DFT results

When Li4AgCuBi2 [R3m] is calculated with PBE+D3(BJ), the DOS within ~0.2 eV of EF is 0.062 states/eV per atom.
We ran vdW-DF-cx on PdAs₂ [I4/mmm] (under biaxial strain of +2.4% in the (001) plane, other dimensions fixed) and found that its DOS within ~0.2 eV of EF is 0.443 states/eV per atom, its average vF is 7.412 10⁵ m/s, its energy relative to the unstrained structure is 12.39 meV atom⁻¹ and its average in-plane stress (σxx + σyy)/2 (tensile > 0) is 4.303 GPa.
We ran LDA on TaWS₃Se [P3m1] (+1% isotropic strain within the (0001) plane) and found that its DOS within ~0.2 eV of EF is 0.429 states/eV per atom.
We ran PBE on VReS₂Te₂ [P-6m2] and found that its DOS within ~0.2 eV of EF is 0.671 states/eV per atom, its electron spin polarization in an energy window around EF is -22.23 % and its maximum atom-resolved spin moment is 0.708 Bohr magnetons.
When Fe₂RuPb [Fm-3m] is calculated with PBE, the DOS within ~0.2 eV of EF is 1.165 states/eV per atom, the average vF is 2.890 10⁵ m/s, the electron spin polarization in an energy window around EF is -49.84 % and the maximum atom-resolved spin moment is 2.244 Bohr magnetons.
We ran PBE on hcp Sn and found that its DOS within ~0.2 eV of EF is 0.539 states/eV per atom, its Drude ħω_p (rms average over x, y and z) is 9.854 eV, its in-plane Drude plasma frequency is 9.723 eV, its unscreened plasma frequency along c is 10.11 eV, its orientationally averaged ρλ figure of merit is 7.154 10⁻¹⁶ Ω m² and its resistivity–mean free path product in the basal plane is 7.407 10⁻¹⁶ Ω m².
When moncheite (PtTe₂) is calculated with PBE, the DOS within ~0.2 eV of EF is 0.413 states/eV per atom and the average vF is 5.264 10⁵ m/s.
When W₂O₃S₃ [Cmm2] (at 4 GPa) is calculated with PBEsol (remark: doubtful), the DOS within ~0.2 eV of EF is 0.157 states/eV per atom.
When MnCoSi [F-43m] is calculated with PBEsol, the DOS within ~0.2 eV of EF is 0.777 states/eV per atom, the average vF is 3.222 10⁵ m/s, the electron spin polarization in an energy window around EF is -40.74 % and the maximum atom-resolved spin moment is 2.629 Bohr magnetons. In the lab, MnCoSi (Pnma) shows an ordered moment of 2.6 μB (for Mn, 4.2 K, neutron diffraction).
We ran PBE on Mn₃Co₂Ni [P4/mmm] and found that its DOS within ~0.2 eV of EF is 0.781 states/eV per atom, its electron spin polarization in an energy window around EF is 60.65 % and its maximum atom-resolved spin moment is 3.276 Bohr magnetons.
When NbTi₂Si₂Ge [P2/m] is calculated with rSCAN, the DOS within ~0.2 eV of EF is 0.463 states/eV per atom.
We ran PBEsol on δ-TiCu [P4/mmm] (ε_[100] = +1.2%, uniaxial) and found that its DOS within ~0.2 eV of EF is 1.206 states/eV per atom, its average vF is 3.881 10⁵ m/s, its energy relative to the unstrained structure is -0.583 meV atom⁻¹ and its stress along the uniaxial loading direction (positive for tension) is -0.404 GPa.
We ran PBEsol on TaTiC₂ [P4/mmm] and found that its DOS within ~0.2 eV of EF is 0.294 states/eV per atom, its average vF is 6.998 10⁵ m/s, its GH is 228.8 GPa, its E_Hill is 550.3 GPa, its elastic modulus C11 is 602.3 GPa and its elastic modulus C12 is 205.2 GPa.
When Si₇C₃ [Imm2] is calculated with PBEsol, the DOS within ~0.2 eV of EF is 0.190 states/eV per atom.
We ran MS2 on Sn₂Cu [Fm-3m] (remark: doubtful) and found that its DOS within ~0.2 eV of EF is 0.440 states/eV per atom and its average vF is 11.55 10⁵ m/s.
When AgAl [P6₃/mmc] is calculated with MS2, the DOS within ~0.2 eV of EF is 0.308 states/eV per atom and the average vF is 8.933 10⁵ m/s.
We ran r2SCAN on Mn₂AlC₂ [Cmmm] (lattice parameters set to Mn₂AlB₂ values) and found that its DOS within ~0.2 eV of EF is 0.400 states/eV per atom, its electron spin polarization in an energy window around EF is -11.14 % and its maximum atom-resolved spin moment is 1.924 Bohr magnetons.
When HfGeSi [F222] is calculated with PBE, the DOS within ~0.2 eV of EF is 0.314 states/eV per atom.
When FeTaTe₄ [P2/m] is calculated with rev-vdW-DF2, the DOS within ~0.2 eV of EF is 0.515 states/eV per atom, the electron spin polarization in an energy window around EF is -33.65 % and the maximum atom-resolved spin moment is 0.752 Bohr magnetons.
When Co7Pd3 [P3m1] is calculated with PBEsol, the DOS within ~0.2 eV of EF is 0.928 states/eV per atom, the electron spin polarization in an energy window around EF is -67.19 % and the maximum atom-resolved spin moment is 1.889 Bohr magnetons.
We ran r2SCAN on Pt₃Ni₃GeSi₂ [I-4m2] (-0.75% isotropic strain within the (001) plane) and found that its DOS within ~0.2 eV of EF is 0.296 states/eV per atom.
When beta-Cr₂N is calculated with r2SCAN, the DOS within ~0.2 eV of EF is 0.977 states/eV per atom.
We ran PBEsol on Hg₅SeTe₄ [I4/mmm] (lattice parameters set to Pb₅SeTe₄ values) and found that its DOS within ~0.2 eV of EF is 0.766 states/eV per atom.
We ran LDA on Hf₅C₂N₃ [C2/m] and found that its DOS within ~0.2 eV of EF is 0.219 states/eV per atom.
We ran MS2 on Lu₃NiGa₅ [P-62m] (ε_[0001] = +1%, uniaxial) and found that its DOS within ~0.2 eV of EF is 0.239 states/eV per atom, its energy relative to the unstrained structure is 0.779 meV atom⁻¹ and its stress along the uniaxial loading direction (positive for tension) is 1.914 GPa.
We ran revPBE on Cr3Si-type Zr₃Hg and found that its DOS within ~0.2 eV of EF is 0.732 states/eV per atom.
We ran PBEsol on hexagonal WC [P-6m2] and found that its DOS within ~0.2 eV of EF is 0.147 states/eV per atom.
We ran PBEsol on TaVO₄ [Cmmm] (lattice parameters set to TaNbO₄ values) and found that its DOS within ~0.2 eV of EF is 0.484 states/eV per atom, its electron spin polarization in an energy window around EF is 81.70 % and its maximum atom-resolved spin moment is 1.607 Bohr magnetons.
We ran r2SCAN on TiVFe₂ [P4/mmm] (+2% isotropic strain within the (001) plane) (remark: doubtful) and found that its DOS within ~0.2 eV of EF is 0.614 states/eV per atom, its average vF is 3.750 10⁵ m/s, its electron spin polarization in an energy window around EF is 36.31 % and its maximum atom-resolved spin moment is 1.593 Bohr magnetons.
We ran PBEsol on RuNi₃Ge₃Si [Pm] (-1.2% isotropic strain within the (001) plane) and found that its DOS within ~0.2 eV of EF is 0.255 states/eV per atom, its energy relative to the unstrained structure is 3.514 meV atom⁻¹ and its average in-plane stress (σxx + σyy)/2 (tensile > 0) is -3.456 GPa.
When Y₂AlP₃ [P-6m2] is calculated with RPBE, the DOS within ~0.2 eV of EF is 0.194 states/eV per atom.
We ran r2SCAN on AuBi₃ [Pm-3m] (remark: doubtful) and found that its DOS within ~0.2 eV of EF is 0.540 states/eV per atom, its average vF is 5.710 10⁵ m/s and its structural energy difference relative to the Fm-3m form is 6.10 meV atom⁻¹.